First-principles data

* Y$_{2}$Zr$_{2}$Rh$_{3}$ (No. 166): BEEF-vdW DOS near E$_{F}$ (about ±0.2 eV) 0.705 states/eV per atom
* Pd6Se (R-3m), -2% uniaxial strain along [1-100]: r²SCAN mean transverse strain ε$_{trans}$ 1.009 %
* HfTi$_{2}$PdNi$_{3}$As$_{4}$ (No. 6): PBEsol enthalpy of formation -0.8 eV/atom
* Ta$_{2}$SnSe$_{4}$ (No. 44), biaxially strained by +1.2% in the (100) plane: r²SCAN DOS near E$_{F}$ (about ±0.2 eV) 0.365 states/eV per atom, E$_{strained}$ − E$_{unstrained}$ 2.081 meV/atom, half-trace of the in-plane stress tensor (compression negative) 1.165 GPa
* Sc$_{5}$InN$_{6}$ (No. 10): r²SCAN a 5.557 angstrom, unit cell dimension b 3.213 angstrom, unit cell dimension c 7.848 angstrom, ρ$_{calc}$ 5.021 g/cm^3, mean nearest-neighbour distance 2.246 angstrom, cell angle beta (conventional cell) 90.25 °
* Co2PdSiO4 (Fmm2): PBEsol net spin moment 0.7 Bohr magnetons per atom
* Ti$_{4}$CrN$_{5}$ (No. 166): BEEF-vdW enthalpy of formation -1.4 eV/atom
* CaNa$_{2}$Se$_{2}$ (No. 164), in the CaAg$_{2}$Se$_{2}$ lattice: revM06 computed band-gap energy 5.2 eV
* COTe (R3m): PBEsol+D3(BJ) atomic volume 24 Å³/atom
* 2Ha-tantalum diselenide, +2.4% axial strain in the [1$\bar{1}$00] direction: r2SCAN+D3(BJ) DOS near E$_{F}$ (about ±0.2 eV) 0.788 states/eV per atom, E$_{strained}$ − E$_{unstrained}$ 5.725 meV/atom, longitudinal stress in uniaxial tension (+) or compression (−) 3.492 GPa
* Sc4PtNi2Ga (R-3m): PET-OMat-S (machine-learned potential) elastic constant C$_{44}$ 30.00 GPa, Poisson's ratio from the Hill-averaged bulk and shear moduli 0.347, longitudinal sound velocity v$_{l}$ (polycrystalline) 4.766 km/s, transverse sound velocity v$_{t}$ of the polycrystalline aggregate 2.305 km/s, Θ$_{D}$ (elastic) 298.7 K
* Ni$_{3}$Co$_{3}$Ga$_{2}$ (No. 47), biaxially strained by +1.2% in the (001) plane: PBEsol+DMFT largest long-lived d-shell local moment in the paramagnetic state 0.931 Bohr magnetons, largest instantaneous d-shell moment m$_{inst}$ 1.605 Bohr magnetons, mass enhancement factor 2.356
* VAg$_{5}$ (No. 10), under 6 GPa pressure: SevenNet-0 (machine-learned potential) atomic volume 16 Å³/atom
* In5Ga3As8 (Pmm2), Pmm2 order with 38% unlike pairs: LAK computed E$_{g}$^dir 0.645 eV
* L12 VPd$_{3}$, biaxially strained by +1% in the (001) plane: r2SCAN-L atomic volume 15 Å³/atom; vs measured: unstrained VPd3 (I4/mmm): volume 14.34 Å³/atom (diffraction)
* RbAlSe$_{2}$O$_{8}$ (No. 164), under 16 GPa pressure: PBEsol atomic volume 12 Å³/atom
* Cs$_{2}$H$_{2}$Te (No. 15): HSE06 ⟨d⟩ from the Cs site to its 18 NNs 4.088 angstrom
* C$_{13}$H$_{6}$F$_{4}$O$_{4}$Se (No. 19): LDA directionally averaged hole effective mass (harmonic mean) 5.138 m_0
* LaTlSe$_{2}$ (No. 166): optB88-vdW enthalpy of formation -1.5 eV/atom
* Cd$_{2}$PtO$_{4}$ (No. 65): PBE0-1/3 (remark: doubtful) computed band-gap energy 3.5 eV
* Pt4Pd5 (I4/mmm), at 6 GPa: PBEsol computed band-gap energy 0.0 eV
* LaNi4In (Cmmm): r²SCAN enthalpy of formation -0.3 eV/atom
* IrNiSi (No. 129): PET-OMat-S (machine-learned potential) elastic constant C$_{44}$ 86.65 GPa, Poisson's ratio from the Hill-averaged bulk and shear moduli 0.348, longitudinal sound velocity v$_{l}$ (polycrystalline) 5.092 km/s, transverse sound velocity v$_{t}$ of the polycrystalline aggregate 2.456 km/s, Θ$_{D}$ (elastic) 353.3 K
* TaCu (P4/mmm): HLE17 computed band-gap energy 0.0 eV